Calculations on 1T-titanium(IV) selenide (-1.2% (0001) biaxial strain) with PBE+D3(BJ) yield a lowest optical phonon at the zone centre (negative if imaginary) of 140.7 cm⁻¹. With DFT-PBEsol, we obtain for NiFe5 (P-6m2, No. 187) (in the Ru5Ni lattice) a largest spin moment on one atom of 2.813 μB. With GW (G0W0 from PBE), we obtain for Al4PAs3 (Pmm2) (+3% biaxial strain in the (001) plane) a theoretical band gap of 1.70 eV. Calculations on Pb6S3SeTe2 (P2/m, No. 10) (+3% (001) biaxial strain) with DFT-PBE yield a theoretical smallest direct gap of 0.212 eV. With DFT-PBEsol, we obtain for face-centered cubic platinum a density of states within about 0.2 eV of the Fermi level of 1.786 states/eV per atom, a mean Fermi velocity of 4.307 10⁵ m/s, a shear modulus (Hill average) of 68.08 GPa, a Young's modulus (Hill average) of 189.4 GPa, an elastic constant C11 of 360.8 GPa and an elastic constant C12 of 255.3 GPa. In the lab, it shows a shear modulus of 61 GPa (polycrystal, 291 K, pure, cast), a Young's modulus of 168 GPa (293 K), a C11 of 347 GPa (fcc) and a C12 of 250.7 GPa (single crystal, 300 K). With DFT-PBEsol, we obtain for Ti2ZrHfBa4O12 (I4/mmm, No. 139) (+0.5% (001) biaxial strain) a hole mass (harmonic mean over directions) of 1.206 m_e, an energy relative to the unstrained cell of 0.665 meV/atom and a mean in-plane stress, positive in tension of 1.780 GPa. Calculations on a sheet of GaSe (+2.4% biaxial strain in its plane) with DFT-PBEsol (remark: without LO-TO splitting) yield a highest zone-center phonon frequency of 296 cm⁻¹. Calculations on In4Se3S (P3m1, No. 156) with DFT (LDA) (remark: doubtful: the gap is so narrow that the bands may be inverted) yield a hole mass (harmonic mean over directions) of 0.087 m_e. Calculations on a 2D slab of SnO (stannous oxide) (biaxially strained in plane by +4%) with DFT-PBEsol yield a mean distance to the nearest neighbour of 2.266 Å, a height between the outermost atoms of 2.251 Å, a shortest distance from O to its first shell of neighbours of 2.266 Å and a longest distance from O to its first shell of neighbours of 2.266 Å. Calculations on alpha-sodium trioxovanadate(V) with DFT-r2SCAN yield a theoretical gap between filled and empty bands at the mesh's k-points, which can be wider than the band gap (0 if under 0.1 eV) of 3.34 eV. With PET-OMat-S (machine-learned potential), we obtain for α-quartz GeO2 (P3221) (-1% biaxial strain in the (10-10) plane) a volume of 14.2 Å³ per atom. Experimentally, unstrained GeO2 (P3221) has a volume of 13.53 Å³/atom (diffraction). With DFT-r2SCAN, we obtain for ZrSn4Ge5 (R3m, No. 160) a density of 5.320 g/cm³, a mean distance to the nearest neighbour of 2.603 Å, a lattice constant a of 4.304 Å, a lattice constant c of 54.25 Å and a mean distance from the Zr site to its 4 nearest neighbours of 2.722 Å. With DFT-PBE, we obtain for SnCsClI2 (Pmmm, No. 47) (under uniaxial strain of -1.5% in the [010] direction) a hole mass (harmonic mean over directions) of 0.369 m_e. Calculations on Li8GeO6 (P6_3cm, No. 185) (under uniaxial strain of +1% in the [1-100] direction) with DFT-PBEsol yield a lattice constant a of 5.519 Å, a lattice constant c of 10.68 Å, a density of 2.659 g/cm³, a mean distance to the nearest neighbour of 1.882 Å, a shortest distance from Ge to its first shell of neighbours of 1.761 Å and a longest distance from Ge to its first shell of neighbours of 1.804 Å. In experiments on unstrained Li8GeO6 (P63cm), a = 5.501, c = 10.722 Å (diffraction). With PBE+D3(BJ), we obtain for Zr2Sn2S7Se (P3m1) (at 0.5 GPa) a mean electron effective mass of 0.62 electron masses. With DFT-PBE, we obtain for Ti2La2O5S (P4/mmm, No. 123) a density of states within about 0.2 eV of the Fermi level of 0.376 states/eV per atom. With vdW-DF-C09, we obtain for LiBrF6 (R-3, No. 148) (remark: doubtful: it relaxed to a cell whose proportions differ from the given one's by over 8%) a theoretical band gap of 3.30 eV. With HSE06@PBE, we obtain for LaYS3 (lanthanum yttrium sulfide) (P3m1, No. 156) (under uniaxial strain of +0.5% in the [11-20] direction) a theoretical band gap of 3.13 eV. Measurements on unstrained LaYS3 (P21/m) find a band gap of 2.0 eV (at an unstated temperature). Calculations on Zn3STe2 (P3m1) with HSE06@PBE yield a theoretical band gap of 1.23 eV. With DFT-PBE, we obtain for Al2LuLaO6 (R32, No. 155) a theoretical smallest direct gap of 4.812 eV. With DFT-PBEsol, we obtain for WC-type chromium monocarbide (P-6m2, No. 187) a lowest optical phonon at the zone centre (negative if imaginary) of 578.5 cm⁻¹. Calculations on WC-type VN (P-6m2) with DFT-PBE (remark: without LO-TO splitting) yield a highest zone-center phonon frequency of 583 cm⁻¹. Calculations on WMoSe2Te2 (P-6m2) with PBE+D3(BJ) yield a mean electron effective mass of 0.71 electron masses. With MACE-MPA-0 (machine-learned potential), we obtain for NbLaSn2O6 (C2/m, No. 12) a bulk modulus of 80 GPa.